Computed values

tetragonal Cd<sub>2</sub>GeTe<sub>4</sub> (space group I-4, no. 82) by HSE06 → theoretical bandgap 1.29 eV
BiBO3 (space group R-3c) by HSE06 → theoretical bandgap 3.71 eV
monoclinic MoTeO<sub>6</sub> (space group P2<sub>1</sub>/c, no. 14) by r2SCANh → theoretical bandgap 3.00 eV
rhombohedral Zr<sub>8</sub>Pb<sub>3</sub>C<sub>7</sub> (space group R-3m, no. 166) by r²SCAN → theoretical bandgap 0.00 eV
monoclinic Ba<sub>32</sub>Y<sub>15</sub>AgO<sub>48</sub>F<sub>16</sub> (space group Cm, no. 8) by HSE06 → theoretical bandgap 2.53 eV
rhombohedral Ca<sub>3</sub>MgZrO<sub>6</sub> (space group R-3c, no. 167) by r²SCAN → theoretical bandgap 4.75 eV
cubic TaNiGa (space group F-43m, no. 216) by HSE06 → theoretical bandgap 0.46 eV
monoclinic Ca<sub>2</sub>BiAlO<sub>6</sub> (space group P2<sub>1</sub>/c, no. 14) by HSE06 → theoretical bandgap 3.30 eV
monoclinic Tl<sub>6</sub>Cd<sub>2</sub>Br<sub>3</sub>Cl<sub>7</sub> (space group Cm, no. 8) by G0W0 with spin-orbit coupling → theoretical bandgap 4.16 eV
monoclinic Cu<sub>4</sub>Mg<sub>8</sub>Al<sub>3</sub>GeSe<sub>16</sub> (space group Cm, no. 8) by r2SCANh → theoretical bandgap 0.56 eV
YBiSc₂S₆ (space group R3) by HSE06 → theoretical bandgap 2.55 eV
monoclinic Li<sub>4</sub>Sr<sub>3</sub>Ge<sub>2</sub>N<sub>6</sub> (space group Cm, no. 8) by HSE06 → theoretical bandgap 3.35 eV
rhombohedral Lu<sub>2</sub>Sc<sub>2</sub>O<sub>4</sub>(OH)<sub>2</sub>Se (space group R-3m, no. 166) by G0W0 with spin-orbit coupling → theoretical bandgap 3.00 eV
Lu2SeS2 (space group C2/c) by HSE06 → theoretical bandgap 3.13 eV
monoclinic Ca<sub>2</sub>Mg<sub>2</sub>SeS<sub>3</sub> (space group P2/c, no. 13) by r²SCAN → theoretical bandgap 3.01 eV
CeTm2Co (space group Pnma) by r²SCAN (remark: 4f levels left out) → theoretical bandgap 0.00 eV
hexagonal FeGe (space group P6/mmm) by r²SCAN → theoretical bandgap 0.00 eV [expt.: band gap = 0 eV (hexagonal kagome (CoSn type), metallic, no gap)]
triclinic CaGe<sub>38</sub>TcTe<sub>8</sub>Se<sub>32</sub> (space group P1, no. 1) by HSE06 → theoretical bandgap 1.17 eV
Zn7Ge(SH)8Cl8 (space group P1) by HSE06 → theoretical bandgap 4.21 eV
sulvanite (Cu<sub>3</sub>VS<sub>4</sub>) by r2SCANh → theoretical bandgap 1.86 eV [expt.: optical gap = 1.3 eV (at an unstated temperature, by infrared absorption)]
Li7AlNb2O10 (space group P-1) by HSE06 → theoretical bandgap 5.37 eV
triclinic Na<sub>8</sub>Ba<sub>3</sub>SrMg<sub>4</sub>(PO<sub>4</sub>)<sub>8</sub> (space group P-1, no. 2) by HSE06 → theoretical bandgap 7.08 eV
hexagonal GaRhO<sub>3</sub> (space group P6<sub>3</sub>/mmc, no. 194) by HSE06 → theoretical bandgap 3.45 eV
orthorhombic MgHf<sub>2</sub>ZnAl<sub>8</sub> (space group Pmm2, no. 25) by r²SCAN → theoretical bandgap 0.00 eV
monoclinic AgCO<sub>2</sub> (space group P2<sub>1</sub>/c, no. 14) by HSE06 → theoretical bandgap 3.97 eV
GeSi13C14 (space group P3) by r2SCAN+rVV10 → theoretical bandgap 2.62 eV
monoclinic RbGaSe<sub>3</sub> (space group Cc, no. 9) by HSE06 → theoretical bandgap 2.57 eV
monoclinic Ce<sub>2</sub>W<sub>3</sub>O<sub>12</sub> (space group C2/c, no. 15) by HSE06 → theoretical bandgap 3.17 eV
monoclinic In<sub>8</sub>Ga<sub>3</sub>N<sub>11</sub> (space group P2<sub>1</sub>, no. 4) by r²SCAN → theoretical bandgap 0.49 eV
tetragonal ZrCo<sub>7</sub>Ga<sub>16</sub> (space group I4/mmm, no. 139) by r²SCAN → theoretical bandgap 0.00 eV
orthorhombic RbReO<sub>4</sub> (space group Pbcn, no. 60) by HSE06 → theoretical bandgap 5.82 eV
Be5Ge2Si3N10 (space group I-4) by TASK → theoretical bandgap 4.72 eV